Computed values

LaY3Rh4 (Cm)
functional: HSE12+SOC
computed bandgap: 0.0 eV

NaTlS5 (sodium thallium sulfide) (Cm, No. 8)
functional: HLE16
computed bandgap: 2.0 eV

T′-phase lanthanum copper oxide, (100) biaxial strain, ε = -2.25%
functional: AM05
volume: 14 Å³/atom
experimental value: unstrained La2CuO4 (Cmce): volume 13.63 Å³/atom (diffraction)

Ru2RhPt intermetallic (P2/m, No. 10)
functional: DFT (LDA)
formation energy per atom: 0.1 eV atom⁻¹

macedonite (lead titanium oxide)
functional: DFT (r2SCAN)
mean clamped-ion dielectric constant: 5.941
n_∞ (orientational average): 2.438
refractive index difference n_e − n_o: -0.065
experimental value: electronic permittivity 7 (300 K), refractive index 2.668 (ceramic, at 633 nm, 300 K, ellipsometry)

Mg3Ta2O8 (magnesium tantalum oxide) (R-3m, No. 166)
functional: r²SCAN+rVV10
remark: doubtful
hole effective mass m_h* harmonically averaged over directions: 2.414 m_0

BaNaAuF6 (barium sodium gold fluoride) (C2, No. 5)
functional: hybrid DFT (HSE06)
lowest zone-center optical phonon frequency (negative if imaginary): 32.63 1/cm

CsKH2I4 (I422, No. 97), pressurized to 1.5 GPa
functional: hybrid DFT (HSE06)
relative change in volume ΔV/V_0: -12.78 %

MgCdPbZnSe4 (I-4, No. 82), uniaxially strained by +1% along [110]
functional: r²SCAN+SOC
computed minimum direct energy gap: 1.923 eV

CoNi2Al3 (P-3m1)
functional: hybrid DFT (HSE06)
density of states within about 0.2 eV of the Fermi energy: 0.493 states/eV per atom

Ag3Cd2BiO6 (C2/m), -2% biaxial strain in the (010) plane
functional: LAK
remark: doubtful: so small a gap may close between the k-points
computed bandgap: 0.1 eV

InAl4N2Sb3 (R3m, No. 160)
functional: hybrid DFT (HSE06)
formation energy per atom: 0.0 eV atom⁻¹

Ru4GeSi (P4/mmm, No. 123)
functional: r²SCAN+rVV10
computed bandgap: 0.0 eV

η-AuSn4 (Ccce), -0.8% biaxial strain in the (010) plane
functional: HISS+SOC
density of states within about 0.2 eV of the Fermi energy: 0.358 states/eV per atom
total energy per atom referenced to zero strain: 0.931 meV per atom
mean biaxial stress (tension positive): -0.773 GPa

TiNi2Cu intermetallic (I-4m2, No. 119)
functional: HSE12s
density of states within about 0.2 eV of the Fermi energy: 0.270 states/eV per atom
avg. Fermi velocity v_F: 5.790 10⁵ m/s

Cs2KRhCl6 (cesium potassium rhodium chloride) (Fm-3m, No. 225)
functional: TASK
electron effective mass: 1.50 m_0

Mg2HgZn5Se8 (P3m1), -1.5% uniaxial strain along [11-20]
functional: DFT (r2SCAN)
lowest zone-center optical phonon frequency (negative if imaginary): 16.89 1/cm

SrAg2PbCl6 (R-3), +1.5% uniaxial strain along [1-100], other dimensions held
functional: hybrid DFT (HSE06)
remark: doubtful: the k-points may have missed a band edge, or a crossing of bands
computed bandgap: 4.6 eV

MnGa2Al6 intermetallic (P-62m, No. 189)
functional: DFT (r2SCAN)
lowest zone-center optical phonon frequency (negative if imaginary): 84.96 1/cm

CaAgSeCl (R-3m, No. 166)
functional: r²SCAN+rVV10
formation energy per atom: -1.6 eV atom⁻¹

SnGe2Pb2 (Cm, No. 8)
functional: optPBE-vdW
volume: 34 Å³/atom

AlGa2P3Ge3S3 (P31m, No. 157)
functional: PET-OMat-S+D3(BJ) (machine-learned potential)
volume: 21 Å³/atom

HgZn2SSe2 (Cm, No. 8)
functional: WC
computed bandgap: 0.3 eV

Ti3ReNi2 intermetallic (P4/mmm, No. 123)
functional: hybrid DFT (HSE06)
density of states within about 0.2 eV of the Fermi energy: 0.704 states/eV per atom
VRH shear modulus G: 69.48 GPa
Young's modulus (Voigt–Reuss–Hill average): 186.3 GPa
c11: 330.1 GPa
c12: 136.5 GPa
c13: 135.6 GPa